AgCuZnSiSe4 (I-4), +1% biaxial strain in the (100) plane by DFT-HSE06 -> cell volume per atom 23 Å3/atom
LaGdCo6B4 (P6/mmm) by BEEF-vdW -> cell volume per atom 11 Å3/atom
LiBiTe2 (R-3m) by DFT-r2SCAN -> unit-cell edge length a 4.395 Å, c-axis lattice parameter 21.37 Å, D_calc 6.566 g/cm^3, average nearest-neighbour interatomic distance 3.077 Å
Y2CuGa (P4/mmm) by MACE-MPA-0 (machine-learned potential) -> Voigt–Reuss–Hill shear modulus 37.58 GPa, Hill-averaged Young's modulus 95.93 GPa, second-order elastic constant C11 111.6 GPa, second-order elastic constant C12 51.18 GPa, second-order elastic constant C13 52.64 GPa, second-order elastic constant C33 107.5 GPa
Cu3AsTe4 (I-42m), +2% uniaxial strain along [100], other dimensions held by HISS -> calculated band gap E_g 0.0 eV
HgZn2S2Te (P3m1) by DFT (LDA) -> calculated band gap E_g 0.0 eV
Ni3Sn (I4/mmm), -3% biaxial strain in the (110) plane by WC -> cell volume per atom 12 Å3/atom [measured: unstrained Ni3Sn (Fm-3m): volume 13.37 Å³/atom (diffraction)]
BaZrP2O8 (P-3m1) by MS-PBEl -> cell volume per atom 16 Å3/atom
Ga2AlAsSb2 (I-4m2) by DFT (LDA) -> average DOS within approximately ±0.2 eV of the Fermi level 0.371 states/eV per atom
In3YSb2Te6 (Cm) by DFT-HSE06 -> calculated band gap E_g 0.9 eV
FeO (P4_2/mmc) by DFT-HSE06 (remark: not the ground state; doubtful: it relaxed to a cell whose proportions differ from the given one's by over 8%) -> cell volume per atom 12 Å3/atom [measured: FeO (R-3m): volume 10.07 Å³/atom (8 K, diffraction)]
Zr2Ga (I4/mcm) by DFT-r2SCAN -> cell volume per atom 20 Å3/atom [measured: volume 20.39 Å³/atom (diffraction)]
HgPb2Br4 (C2/m) by PET-OMAD-S (machine-learned potential) -> lowest q = 0 optical phonon frequency ν_opt (minus sign if imaginary) 15.78 cm-1
ZnY3N (Pmmm) by DFT (LDA) -> E_f -0.9 eV atom⁻¹
Zn2SeTe (R3m) by r²SCAN+D4 (remark: doubtful: it includes the strain energy of another functional's geometry) -> energy relative to the P3m1 phase -5.40 meV atom⁻¹
TiCu2Sn (P4/mmm) by OFR2 -> E_f -0.1 eV atom⁻¹
In3GaP3As (Amm2), +1% biaxial strain in the (001) plane by DFT (LDA) -> E_strained − E_unstrained 1.478 meV atom⁻¹, mean in-plane normal stress in the tension-positive convention 0.965 GPa
NaO (P4_2/mnm) by DFT-HSE06 -> cell volume per atom 15 Å3/atom [measured: NaO (P-62m): volume 12.40 Å³/atom (diffraction)]
elpasolite Cs2NaInF6 by DFT-HSE06 -> calculated band gap E_g 7.8 eV
KSnFI2 (P21/m) by r²SCAN+rVV10 -> cell volume per atom 31 Å3/atom
TaNb3As4 (C2) by DFT (LDA) -> cell volume per atom 17 Å3/atom
KLi2SbS4 (I-42m), +1.5% shear strain between [110] and [001] by DFT-r2SCAN -> calculated band gap E_g 2.6 eV
Ca3Ag2Zn2P4 (P-3m1) by PET-OMat-S (machine-learned potential) (remark: without LO-TO splitting) -> highest-frequency Γ mode without LO–TO splitting 288 cm-1
Ni2ScGe2 (I4/mmm) by MACE-MPA-0 (machine-learned potential) (remark: without LO-TO splitting) -> highest-frequency Γ mode without LO–TO splitting 252 cm-1
Rb3LaBr6 (R-3) by DFT-r2SCAN (remark: doubtful) -> harmonic average of the effective mass of holes over crystal directions 5.744 m₀
Sc2CoAg (P4/mmm), at 6 GPa by MS-PBEl -> average DOS within approximately ±0.2 eV of the Fermi level 0.567 states/eV per atom, average band velocity magnitude at E_F 5.108 10⁵ m/s, spin polarization near the Fermi level 16.79 %, max. atomic spin moment m_s 1.251 μ_B
CaMg3Sb2N6 (P1) by DFT-HSE06 -> calculated lowest direct bandgap 2.677 eV
CsCuC2 (P4/mmm) by DFT-HSE06 -> cell volume per atom 29 Å3/atom
FeAl (Imma) by DFT-r2SCAN -> lowest q = 0 optical phonon frequency ν_opt (minus sign if imaginary) 116.5 cm-1
Cu2AlGaTe4 (I-4) by DFT-r2SCAN -> lowest q = 0 optical phonon frequency ν_opt (minus sign if imaginary) 60.60 cm-1
Rb2BaCd2O4 (C2/m) by r²SCAN+D3(BJ) -> ε_∞ (isotropic average) 3.529, directionally averaged long-wavelength refractive index 1.879
TaW3Mo4 (Pmmm), -1.5% biaxial strain in the (100) plane by DFT-r2SCAN -> unit-cell edge length a 3.211 Å, b-axis lattice constant 4.415 Å, c-axis lattice parameter 8.835 Å, D_calc 14.80 g/cm^3, average nearest-neighbour interatomic distance 2.716 Å, shortest W–neighbor distance in the first coordination shell 2.700 Å